Calculated properties

crystal  space group  system  experiment  theory  remark  result
Cd6SSe2Te3  Cm  -  -  r2SCAN+D4  doubtful: it includes the strain energy of another functional's geometry  E_f -0.64 eV per atom
CaGa3Zn2  P6/mmm  Au on the Zn site, sublattice concentration 1/12  -  r²SCAN  -  lattice constant a 5.574 Å; unit cell dimension c 4.162 Å; mean dopant–neighbour distance over the 6 closest atoms 2.671 Å; relative variation of the volume per atom 0.297 %
AlCaNi  Pbcm  (010) surface, 11.2 Å slab  -  HSE06  -  electron work function 3.00 eV
BiCu6O8  Fm-3m  -  -  OFR2  -  D(E) averaged from about 0.4 eV below to about 0.4 eV above EF 0.563 states/eV per atom
Al6Mn  Cmcm  Si on the Al site (site 2 of 3), 2.78% Si-doped  -  r²SCAN  -  lattice constant a 7.468 Å; lattice parameter b 6.385 Å; unit cell dimension c 8.728 Å; mean dopant–neighbour distance over the 11 closest atoms 2.718 Å; relative variation of the volume per atom -0.586 %
Ti2Pd3Au4  C2/m  -  -  PBEsol  -  mean atomic volume 15.6 Å^3/atom
C2N2NiSSe  Cm  -  -  rev-vdW-DF2  -  mean atomic volume 16.4 Å^3/atom
SrTiN2  P4/nmm  -  band gap = 1.63 eV (polycrystal, optical absorption edge)  r²SCAN  -  calculated minimum direct band gap 1.179 eV
AuCo2Hf5  I4/mcm  -  -  PBEsol  -  D(E) averaged from about 0.4 eV below to about 0.4 eV above EF 1.019 states/eV per atom
AuLa2Ni2  Cmmm  -  -  PBEsol  -  D(E) averaged from about 0.2 eV below to about 0.2 eV above EF 0.766 states/eV per atom
BaSe4TiZn  P4/nbm  (100) surface, 16.3 Å slab  -  HISS  -  calculated minimum direct band gap 3.193 eV
BiIrS  Pca2_1  -  -  MVS  -  electron effective mass m* 0.68 mₑ